Calculated properties

We ran r²SCAN+U on TiGeF6 (No. 225) and found that its volume per atom is 17.2 Å³ per atom. We ran r²SCAN+U on BaLaCrO4 (I4mm) and found that its volume per atom is 14.1 Å³ per atom. We ran r²SCAN+U on RaCoF4 (No. 4) and found that its volume per atom is 15.5 Å³ per atom. We ran r²SCAN+U on Mn4Nb2O9 (P-3c1) and found that its volume per atom is 11.7 Å³ per atom. Experiment gives it a volume of 11.74 Å³/atom (diffraction). We ran r²SCAN+rVV10 on SrAu2F12 (strontium hexafluoroaurate) (No. 115) and found that its volume per atom is 16.0 Å³ per atom. We ran r²SCAN on Pb2TmSbO6 (No. 148) and found that its volume per atom is 14.1 Å³ per atom. We ran r²SCAN on YbNiSi2 (No. 63) and found that its volume per atom is 16.0 Å³ per atom. When CrN (chromium mononitride) (No. 187) is calculated with r²SCAN, the volume per atom is 8.5 Å³ per atom. Measurements on CrN (Fm-3m) find a volume of 8.92 Å³/atom (diffraction). When In2S3 (indium(III) sulfide) (No. 36) is calculated with r²SCAN+rVV10, the volume per atom is 23.8 Å³ per atom. In experiments on In2S3 (R-3c), the volume is 21.83 Å³/atom (diffraction). We ran r²SCAN on HfSnO4 (No. 65) and found that its volume per atom is 12.3 Å³ per atom. We ran r²SCAN on Na2Er2B2TeO10 (P21/c) and found that its volume per atom is 11.8 Å³ per atom. In experiments on it, the volume is 11.94 Å³/atom (293 K, diffraction). When Cu2C3S3 (P-1) is calculated with r²SCAN, the volume per atom is 14.7 Å³ per atom. When CdZn2Se3 (No. 9) is calculated with r²SCAN+rVV10, the volume per atom is 24.2 Å³ per atom. We ran r²SCAN on Cu2GaSeS2 (No. 9) and found that its volume per atom is 19.2 Å³ per atom. We ran r²SCAN on Mg6Ni16As7 (No. 225) and found that its volume per atom is 12.9 Å³ per atom. When Ag3SnF7 (No. 8) is calculated with r²SCAN, the volume per atom is 14.3 Å³ per atom. We ran r²SCAN on BaPtO3 (barium platinate) (No. 186) and found that its volume per atom is 15.7 Å³ per atom. When AgAlS2 (silver aluminium sulfide) (No. 156) is calculated with r²SCAN, the volume per atom is 18.4 Å³ per atom. Experimentally, it has a volume of 18.14 Å³/atom (diffraction). We ran r²SCAN+U on Cr8O21 (No. 2) and found that its volume per atom is 14.0 Å³ per atom. When Sr4Zr4O11 (No. 6) is calculated with r²SCAN, the volume per atom is 14.7 Å³ per atom. When Mg2Ti3O8 (No. 186) is calculated with r²SCAN, the volume per atom is 10.9 Å³ per atom. When defect chalcopyrite mercury gallium selenide (No. 82) is calculated with r²SCAN+rVV10, the volume per atom is 25.5 Å³ per atom. When Ti2O(PO4)2 (No. 2) is calculated with r²SCAN, the volume per atom is 15.3 Å³ per atom. In the lab, Ti2O(PO4)2 (P-1) shows a volume of 14.88 Å³/atom (diffraction). When AgGe2As3 (No. 9) is calculated with r²SCAN, the volume per atom is 23.9 Å³ per atom.